Calculated properties

Within DFT-PBEsol, antiperovskite Ti3AlC is found to have a Poisson's ratio (Voigt–Reuss–Hill average) of 0.227, a speed of sound (longitudinal, polycrystalline) of 8.506 km s⁻¹, a shear sound speed (polycrystalline) of 5.054 km s⁻¹ and an elastic-constant Debye temperature T_D of 688.3 K. As measured, it has a Poisson's ratio of 0.25 (powder).

Within DFT-PBEsol, orthorhombic TaIrCu (space group Imm2, no. 44) is found to have a Poisson's ratio (Voigt–Reuss–Hill average) of 0.330, a speed of sound (longitudinal, polycrystalline) of 4.820 km s⁻¹, a shear sound speed (polycrystalline) of 2.428 km s⁻¹ and an elastic-constant Debye temperature T_D of 333.6 K.

cubic CdY3N (space group Pm-3m, no. 221) was studied in DFT-r2SCAN, where its Poisson's ratio (Voigt–Reuss–Hill average) equals 0.199, its speed of sound (longitudinal, polycrystalline) equals 5.449 km s⁻¹, its shear sound speed (polycrystalline) equals 3.340 km s⁻¹ and its elastic-constant Debye temperature T_D equals 389.2 K.

cubic MgHfCu4 (space group F-43m, no. 216) was studied in optPBE-vdW, where its Poisson's ratio (Voigt–Reuss–Hill average) equals 0.295, its speed of sound (longitudinal, polycrystalline) equals 4.680 km s⁻¹, its shear sound speed (polycrystalline) equals 2.522 km s⁻¹ and its elastic-constant Debye temperature T_D equals 342.4 K.

zinc-blende SiGe (at 6 GPa) was studied in DFT-PBEsol, where its Poisson's ratio (Voigt–Reuss–Hill average) equals 0.264, its speed of sound (longitudinal, polycrystalline) equals 6.670 km s⁻¹, its shear sound speed (polycrystalline) equals 3.780 km s⁻¹ and its elastic-constant Debye temperature T_D equals 461.6 K.

cubic LaZr3N4 (space group Pm-3m, no. 221) was studied in DFT-r2SCAN, where its Poisson's ratio (Voigt–Reuss–Hill average) equals 0.246, its speed of sound (longitudinal, polycrystalline) equals 7.416 km s⁻¹, its shear sound speed (polycrystalline) equals 4.305 km s⁻¹ and its elastic-constant Debye temperature T_D equals 595.5 K.

Within DFT-HSE06, cubic Y6AlSnC2 (space group Fm-3m, no. 225) is found to have a Poisson's ratio (Voigt–Reuss–Hill average) of 0.172, a speed of sound (longitudinal, polycrystalline) of 6.037 km s⁻¹, a shear sound speed (polycrystalline) of 3.798 km s⁻¹ and an elastic-constant Debye temperature T_D of 436.6 K.

Within DFT-PBEsol, cubic Sc6Ga2N (space group Fm-3m, no. 225) is found to have a Poisson's ratio (Voigt–Reuss–Hill average) of 0.220, a speed of sound (longitudinal, polycrystalline) of 6.185 km s⁻¹, a shear sound speed (polycrystalline) of 3.704 km s⁻¹ and an elastic-constant Debye temperature T_D of 463.7 K.

orthorhombic CoNiAgAl (space group Pmm2, no. 25) was studied in DFT-PBEsol, where its Poisson's ratio (Voigt–Reuss–Hill average) equals 0.346, its speed of sound (longitudinal, polycrystalline) equals 5.307 km s⁻¹, its shear sound speed (polycrystalline) equals 2.577 km s⁻¹ and its elastic-constant Debye temperature T_D equals 369.4 K.

Within DFT-PBEsol, orthorhombic ScRhPtPd (space group Pmmm, no. 47) is found to have a Poisson's ratio (Voigt–Reuss–Hill average) of 0.300, a speed of sound (longitudinal, polycrystalline) of 5.131 km s⁻¹, a shear sound speed (polycrystalline) of 2.743 km s⁻¹ and an elastic-constant Debye temperature T_D of 369.4 K.

Within DFT-PBEsol, cubic Laves phase SrPt2 is found to have a Poisson's ratio (Voigt–Reuss–Hill average) of 0.310, a speed of sound (longitudinal, polycrystalline) of 3.985 km s⁻¹, a shear sound speed (polycrystalline) of 2.090 km s⁻¹ and an elastic-constant Debye temperature T_D of 258.8 K.

cubic LaAg5 (space group F-43m, no. 216) was studied in DFT-PBEsol, where its Poisson's ratio (Voigt–Reuss–Hill average) equals 0.361, its speed of sound (longitudinal, polycrystalline) equals 3.763 km s⁻¹, its shear sound speed (polycrystalline) equals 1.754 km s⁻¹ and its elastic-constant Debye temperature T_D equals 217.8 K.

Within DFT-PBEsol, orthorhombic Mo2RuAl (space group Immm, no. 71) is found to have a Poisson's ratio (Voigt–Reuss–Hill average) of 0.279, a speed of sound (longitudinal, polycrystalline) of 6.738 km s⁻¹, a shear sound speed (polycrystalline) of 3.729 km s⁻¹ and an elastic-constant Debye temperature T_D of 509.4 K.

Within DFT-r2SCAN, V6PdSi (space group Pm-3) is found to have a Poisson's ratio (Voigt–Reuss–Hill average) of 0.327, a speed of sound (longitudinal, polycrystalline) of 6.815 km s⁻¹, a shear sound speed (polycrystalline) of 3.458 km s⁻¹ and an elastic-constant Debye temperature T_D of 487.2 K.

cubic Sr2HfAlO6 (space group Fm-3m, no. 225) was studied in DFT-PBEsol, where its Poisson's ratio (Voigt–Reuss–Hill average) equals 0.267, its speed of sound (longitudinal, polycrystalline) equals 6.646 km s⁻¹, its shear sound speed (polycrystalline) equals 3.744 km s⁻¹ and its elastic-constant Debye temperature T_D equals 537.9 K.

Within PET-OMAD-S (machine-learned potential), cubic Nb3Ru (space group Pm-3n, no. 223) is found to have a Poisson's ratio (Voigt–Reuss–Hill average) of 0.333, a speed of sound (longitudinal, polycrystalline) of 5.513 km s⁻¹, a shear sound speed (polycrystalline) of 2.760 km s⁻¹ and an elastic-constant Debye temperature T_D of 360.9 K.

Within DFT-PBEsol, Au (space group Fm-3m) is found to have a Poisson's ratio (Voigt–Reuss–Hill average) of 0.433, a speed of sound (longitudinal, polycrystalline) of 3.290 km s⁻¹, a shear sound speed (polycrystalline) of 1.128 km s⁻¹ and an elastic-constant Debye temperature T_D of 148.5 K. In the lab, it shows a Poisson's ratio of 0.44 (annealed), a longitudinal speed of sound of 3100 m/s, a transverse speed of sound of 1.2 km/s (polycrystal, 295 K) and a Debye temperature of 164 K (calorimetric, from T-cubed law below 20 K).

tetragonal CuInCl4 (space group I-4, no. 82) was studied in DFT-PBEsol (remark: doubtful: two programs disagree under PBEsol), where its Poisson's ratio (Voigt–Reuss–Hill average) equals 0.177.

tetragonal Y4MnFeZn2C2 (space group I4/mmm, no. 139) was studied in DFT-PBEsol, where its Poisson's ratio (Voigt–Reuss–Hill average) equals 0.237, its speed of sound (longitudinal, polycrystalline) equals 5.665 km s⁻¹, its shear sound speed (polycrystalline) equals 3.327 km s⁻¹ and its elastic-constant Debye temperature T_D equals 422.7 K.

cubic TiOs2Sn (space group Fm-3m, no. 225) was studied in DFT (LDA), where its Poisson's ratio (Voigt–Reuss–Hill average) equals 0.299, its speed of sound (longitudinal, polycrystalline) equals 5.423 km s⁻¹, its shear sound speed (polycrystalline) equals 2.903 km s⁻¹ and its elastic-constant Debye temperature T_D equals 389.9 K.

Within DFT-PBEsol, cubic Zr6PtIn (space group Pm-3, no. 200) is found to have a Poisson's ratio (Voigt–Reuss–Hill average) of 0.332, a speed of sound (longitudinal, polycrystalline) of 4.604 km s⁻¹, a shear sound speed (polycrystalline) of 2.309 km s⁻¹ and an elastic-constant Debye temperature T_D of 281.9 K.

Within DFT-PBEsol, CsCl-type CsI (space group Pm-3m) (at 2 GPa) is found to have a Poisson's ratio (Voigt–Reuss–Hill average) of 0.268, a speed of sound (longitudinal, polycrystalline) of 2.719 km s⁻¹, a shear sound speed (polycrystalline) of 1.532 km s⁻¹ and an elastic-constant Debye temperature T_D of 147.5 K. As measured, CsI (CsCl structure, Pm-3m) at ambient pressure has a longitudinal speed of sound of 2.212 km/s (polycrystal, derived from elastic constants and density, VRH average). As measured, CsI (CsCl type, Pm-3m) at ambient pressure has a Poisson's ratio of 0.256 (300 K, Hill average of measured single-crystal constants, ultrasonic pulse) and a transverse speed of sound of 1.276 km/s (286 K, Hill average from single-crystal constants, ultrasonic pulse). As measured, CsI (Pm-3m) at ambient pressure has a Debye temperature of 114 K (from elastic constants).

Within DFT-PBEsol, cubic ZrRuSe (space group F-43m, no. 216) is found to have a Poisson's ratio (Voigt–Reuss–Hill average) of 0.344, a speed of sound (longitudinal, polycrystalline) of 5.319 km s⁻¹, a shear sound speed (polycrystalline) of 2.592 km s⁻¹ and an elastic-constant Debye temperature T_D of 328.8 K.

pyrite-type ruthenium disulphide (at 3 GPa) was studied in DFT-r2SCAN, where its Poisson's ratio (Voigt–Reuss–Hill average) equals 0.219, its speed of sound (longitudinal, polycrystalline) equals 7.796 km s⁻¹, its shear sound speed (polycrystalline) equals 4.675 km s⁻¹ and its elastic-constant Debye temperature T_D equals 629.4 K.

Within DFT-HSE06, cubic YZrAl4 (space group F-43m, no. 216) is found to have a Poisson's ratio (Voigt–Reuss–Hill average) of 0.175, a speed of sound (longitudinal, polycrystalline) of 7.091 km s⁻¹, a shear sound speed (polycrystalline) of 4.449 km s⁻¹ and an elastic-constant Debye temperature T_D of 548.3 K.

Within DFT-PBEsol, cubic YTaAl4 (space group F-43m, no. 216) is found to have a Poisson's ratio (Voigt–Reuss–Hill average) of 0.222, a speed of sound (longitudinal, polycrystalline) of 6.077 km s⁻¹, a shear sound speed (polycrystalline) of 3.635 km s⁻¹ and an elastic-constant Debye temperature T_D of 461.7 K.

cubic HfV3C4 (space group Pm-3m, no. 221) was studied in DFT-r2SCAN, where its Poisson's ratio (Voigt–Reuss–Hill average) equals 0.213, its speed of sound (longitudinal, polycrystalline) equals 8.382 km s⁻¹, its shear sound speed (polycrystalline) equals 5.060 km s⁻¹ and its elastic-constant Debye temperature T_D equals 776.0 K.

monoclinic PtCuAl2 (space group Cm, no. 8) was studied in DFT-PBEsol, where its Poisson's ratio (Voigt–Reuss–Hill average) equals 0.372, its speed of sound (longitudinal, polycrystalline) equals 4.724 km s⁻¹, its shear sound speed (polycrystalline) equals 2.130 km s⁻¹ and its elastic-constant Debye temperature T_D equals 297.6 K.

Within DFT-r2SCAN, rock-salt tin(II) selenide is found to have a Poisson's ratio (Voigt–Reuss–Hill average) of 0.248, a speed of sound (longitudinal, polycrystalline) of 3.987 km s⁻¹, a shear sound speed (polycrystalline) of 2.308 km s⁻¹ and an elastic-constant Debye temperature T_D of 253.3 K. As measured, SnSe (Pnma) has a longitudinal speed of sound of 2730 m/s (ultrasonic pulse echo) and a transverse speed of sound of 1250 m/s (ultrasonic pulse echo). As measured, SnSe (orthorhombic distorted rock salt, Pnma) has a Debye temperature of 188 K (300 K). As measured, SnSe (α, Pnma) has a Poisson's ratio of 0.22.

Within HISS, cubic Y3AlO (space group Pm-3m, no. 221) is found to have a Poisson's ratio (Voigt–Reuss–Hill average) of 0.243, a speed of sound (longitudinal, polycrystalline) of 5.830 km s⁻¹, a shear sound speed (polycrystalline) of 3.396 km s⁻¹ and an elastic-constant Debye temperature T_D of 407.0 K.

TiSeTe (space group F-43m) was studied in DFT-PBEsol, where its Poisson's ratio (Voigt–Reuss–Hill average) equals 0.342, its speed of sound (longitudinal, polycrystalline) equals 3.269 km s⁻¹, its shear sound speed (polycrystalline) equals 1.603 km s⁻¹ and its elastic-constant Debye temperature T_D equals 185.7 K.

cubic ScCo3Al4 (space group Im-3m, no. 229) was studied in DFT-PBEsol, where its Poisson's ratio (Voigt–Reuss–Hill average) equals 0.340.